Calculated properties

Crystal & Space group & System & Functional & Remark & Result & experimental value \\
\hline
FePt2Ni5 & P4/mmm & -1.5% biaxial strain in the (001) plane & DFT (PBEsol) & - & volume 11.6 Å³ per atom & - \\
intermetallic Li2PbSn & P4/mmm, tetragonal & - & DFT (PBE) & - & formation energy -0.30 eV per atom & - \\
Cd2SSe & P3m1 & +0.75% biaxial strain in the (0001) plane & SevenNet-l3i5 (machine-learned potential) & - & lowest optical phonon at the zone centre (negative if imaginary) 39.07 cm⁻¹ & - \\
As2Ga4NP & P-42m, tetragonal & Imm2 ordering, 100% unlike pairs & DFT (PBEsol) & - & formation energy -0.22 eV per atom & - \\
PbGeO2 & P4mm & - & DFT (PBE) & - & hole mass (harmonic mean over directions) 1.180 m_e & - \\
intermetallic IrAl & Pm-3m, cubic & at the lattice parameters of CoAl & DFT (PBEsol) & - & mean distance to the nearest neighbour 2.444 Å; mean distance from the Ir site to its 8 nearest neighbours 2.444 Å & - \\
2H-copper indium oxide & - & -0.8% (11-20) biaxial strain & DFT (PBE) & - & volume 14.2 Å³ per atom & unstrained CuInO2 (R-3m): volume = 13.60 Å³/atom (diffraction) \\
layered lithium titanium disulfide & P-3m1, trigonal & - & DFT (PBE) & - & volume 15.9 Å³ per atom & volume = 16.03 Å³/atom (diffraction) \\
Mg2TaSb3O12 & Cmm2 & - & r2SCAN meta-GGA & - & calculated smallest direct gap 2.711 eV & - \\
intermetallic SrMg2 & Cmcm, orthorhombic & - & DFT (PBE) & - & volume 32.1 Å³ per atom & SrMg2 (P63/mmc): volume = 31.40 Å³/atom (diffraction) \\
ZrTaC2 (zirconium tantalum carbide) & Imma, orthorhombic & - & DFT (PBEsol) & - & formation energy -0.84 eV per atom & - \\
tetradymite-type Sb2SeTe2 & - & -1.6% (0001) biaxial strain & PET-OMat-S+D3(BJ) (machine-learned potential) & - & energy relative to the unstrained cell 3.228 meV/atom; mean in-plane stress, positive in tension -1.141 GPa & - \\
WC-type TaC & P-6m2 & - & LDA (VWN) & - & density of states within about 0.2 eV of the Fermi level 0.804 states/eV per atom; mean Fermi velocity 3.776 10⁵ m/s & - \\
Ge2SeTe & - & free-standing 2D crystal, uniaxial strain of +2% parallel to the shortest primitive vector, no Poisson relaxation & RPBE & doubtful: the k-points may have missed a band edge, or a crossing of bands & electron affinity 3.44 eV & - \\
cristobalite-type boron arsenate & I-4, tetragonal & +1.5% (110) biaxial strain & DFT (PBEsol) & without LO-TO splitting & highest zone-center phonon frequency 940 cm⁻¹ & - \\
hexagonal close-packed titanium & - & - & DFT (PBE) & - & resistivity times mean free path, ρλ (in the basal plane) 12.75 10⁻¹⁶ Ω m²; resistivity times mean free path, ρλ (along c) 10.27 10⁻¹⁶ Ω m² & - \\
sodium thioarsenate & P-42_1c, tetragonal & -2.4% (100) biaxial strain & PBE+D3(BJ) & - & calculated smallest direct gap 1.036 eV & - \\
ScAlN2 (scandium aluminum nitride) & C2/m, monoclinic & - & DFT-LDA & - & calculated band gap 0.65 eV & - \\
NdCo9Si4 (neodymium cobalt silicide) & I4/mcm, tetragonal & - & DFT (PBE) & 4f levels left out & calculated gap between filled and empty bands at the mesh's k-points, which can be wider than the band gap (0 if under 0.1 eV) 0.00 eV & - \\
Pd2Au3Ag2Si3 & P2/m & - & PET-OMat-S (machine-learned potential) & - & shear modulus (Hill average) 22.57 GPa; Young's modulus (Hill average) 63.51 GPa & - \\
C & Fd-3m & - & GW (G0W0 from PBE) & - & calculated band gap 5.49 eV & band gap = 5.33 eV (diamond) \\
Cd4STe3 & P-4m2, tetragonal & - & PBEsol+D3(BJ) & doubtful: it includes the strain energy of another functional's geometry & formation energy -0.31 eV per atom & - \\
intermetallic PtPb4 & Ccce, orthorhombic & at the lattice parameters of PtSn4 & DFT-LDA & doubtful & density of states within about 0.4 eV of the Fermi level 0.358 states/eV per atom & - \\
C15 Au2Pb & - & under biaxial strain of +3.6% in the (110) plane, other dimensions fixed & EAM (force field) & - & energy relative to the unstrained cell 34.43 meV/atom; mean in-plane stress, positive in tension 6.541 GPa & - \\